DFT results

K3Ag3As2 [R-3m, No. 166] | r2SCAN meta-GGA | volume: 27.6 Å³ per atom [experiment: volume 27.64 Å³/atom (diffraction)]
Ti3VFe4 [P4/mmm, No. 123] | DFT (PBEsol) | volume: 12.1 Å³ per atom
ZnPbSi [F-43m] | PET-MAD-S 1.6 (machine-learned potential) | volume: 23.9 Å³ per atom
MgVO3 [Cmcm, No. 63] | TM | volume: 14.0 Å³ per atom [experiment: MgVO3 (Cmmm): volume 13.88 Å³/atom (diffraction)]
Cs2RuO2Cl4 [I4/mmm, No. 139] | SevenNet-0 (machine-learned potential) | volume: 30.4 Å³ per atom
MgZn2Se2S [Cm, No. 8] | MACE-MPA-0 (machine-learned potential) | volume: 23.6 Å³ per atom
ordered Ta0.5Nb0.5As0.5P0.5 [Cm, No. 8] | DFT (PBEsol) | volume: 16.3 Å³ per atom
Sr3AlGaAs4 [Cm, No. 8] | DFT (PBEsol) | volume: 25.8 Å³ per atom
Cu2AlTeSe2 [Cmc21, No. 36] | r2SCAN+D3(BJ) | volume: 22.5 Å³ per atom
FePdNi [I4mm] | PET-OMat-S (machine-learned potential) | volume: 12.7 Å³ per atom
gadolinium niobate [C2/c, No. 15] | SevenNet-0 (machine-learned potential) | volume: 13.1 Å³ per atom
ErAu4 [I4/m, No. 87] | r2SCAN meta-GGA | volume: 19.0 Å³ per atom
Cs3TeO4F [P-43m, No. 215] | r2SCAN meta-GGA | volume: 26.2 Å³ per atom
Ta4Nb5 [P-3m1, No. 164] | DFT (PBEsol) | volume: 17.6 Å³ per atom
Hf4Zr2AlAs2 [Amm2, No. 38] | HISS | volume: 19.7 Å³ per atom
wurtzite indium antimonide | PET-OMAD-S+D3(BJ) (machine-learned potential) | volume: 33.3 Å³ per atom [experiment: InSb (F-43m): volume 34.12 Å³/atom (diffraction)]